Simulation summary

We ran PBEsol on the Zr-Ni-Sn compound Zr₂Ni₂Sn [#65] (under biaxial strain of +1.5% in the (010) plane) and found that its volume is 17.5 Å³/atom. Experimentally, unstrained Zr2Ni2Sn (P4/mbm) has a volume of 17.05 Å³/atom (diffraction). When the Ti-Ir-Zn-Al compound TiIrZnAl [#216] is calculated with PET-OMat-S (machine-learned potential), the volume is 14.6 Å³/atom. We ran HISS+SOC on MgHg3S2Te2 [Pm] and found that its volume is 29.0 Å³/atom. We ran r2SCAN+SOC on diniobium nitride [#166] (pressure: 8 GPa) and found that its volume is 13.2 Å³/atom. When rubidium oxide [#194] is calculated with PBEsol, the volume is 36.0 Å³/atom. When Rb2O (Fm-3m) is measured, the volume is 25.52 Å³/atom (diffraction). When chromium ditelluride [#205] is calculated with PBEsol, the volume is 22.8 Å³/atom. We ran r2SCAN+rVV10+SOC on Be₂Ge₂P₃As [#5] and found that its volume is 17.9 Å³/atom. When GaAlN₂ (gallium aluminum nitride) [#129] (pressure: 10 GPa) is calculated with PBEsol, the volume is 8.5 Å³/atom. When the V-W-Ti compound V₂WTi [#225] (pressure: 3 GPa) is calculated with r²SCAN, the volume is 14.5 Å³/atom. We ran HSE06 on half-Heusler TiPtGe (ε_[001] = -1%, uniaxial) and found that its volume is 17.3 Å³/atom. When 2H-SiGe (pressure: 1 GPa) is calculated with PET-MAD-S 1.6 (machine-learned potential), the volume is 21.2 Å³/atom. We ran PET-OMAD-S+D3(BJ) (machine-learned potential) on CdHgMg₅S₇ (cadmium mercury magnesium sulfide) [#160] and found that its volume is 22.5 Å³/atom.